Calculated properties

Crystal & Space group & System & Functional & Result & measured \\
\hline
BiCdMgLi$_2$Sb & Pmm2, no. 25 & sheared by +5.4% between the [001] and [100] axes & r²SCANh & theoretical direct band gap 1.102 eV & - \\
CdAgLiSiSe$_3$Te & P1, no. 1 & - & optB88-vdW & theoretical direct band gap 0.831 eV & - \\
AlIrOsTi & F$\bar{4}$3m, no. 216 & - & sX-LDA & theoretical direct band gap 0.685 eV & - \\
KYIn2Br6 & #146 & - & HSE06 & theoretical direct band gap 4.346 eV; m$_h$* (harmonic average over directions) 1.715 m₀; G$_H$ 3.24 GPa; polycrystalline Young's modulus (Hill) 8.89 GPa; C$_{11}$ 18.78 GPa; C$_{12}$ 14.00 GPa & - \\
brownmillerite In$_2$Sr$_2$O$_5$ & - & +1% [001] uniaxial strain & HISS & theoretical direct band gap 3.043 eV & - \\
CuAg$_3$Cl$_4$ & I$\bar{4}$2m, no. 121 & +3.6% equibiaxial strain in (100), other strain components zero & r²SCAN+rVV10 & theoretical direct band gap 0.625 eV & - \\
Ga3Al2As3P2 & Cm & - & evGW0@r²SCAN & theoretical direct band gap 2.089 eV & - \\
ordered GaP$_{0.8}$As$_{0.2}$ & I$\bar{4}$m2, no. 119 & - & r2SCAN & theoretical direct band gap 1.742 eV & GaP0.8As0.2 (alloy, F-43m): smallest direct gap = 2.44 eV (polycrystal, 1e+17 carriers per cm³, 300 K, electroreflectance) \\
tantala & Pmmn, no. 59 & - & HSE06 & theoretical direct band gap 4.462 eV & Ta2O5 (Amm2): band gap = 4.0 eV (powder, diffuse reflectance) \\
yttrium oxyselenide & P$\bar{3}$m1, no. 164 & - & HSE06 & theoretical direct band gap 3.430 eV & - \\
ZnSr$_2$BaSi$_2$O$_8$ & P$\bar{3}$m1, no. 164 & under biaxial strain of -0.75% in the (11$\bar{2}$0) plane & DD-r²SCANH & theoretical direct band gap 8.285 eV & - \\
Pb2SnSTe2 & P3m1 & at 6 GPa & HISS & theoretical direct band gap 0.450 eV & - \\